At the r2SCAN meta-GGA level, NaCl-type gallium monotelluride (-0.75% uniaxial deformation along [001]) shows a V/N of 25.1 Å^3/atom. When unstrained GaTe (C2/m) is measured, the volume is 29.94 Å³/atom (diffraction).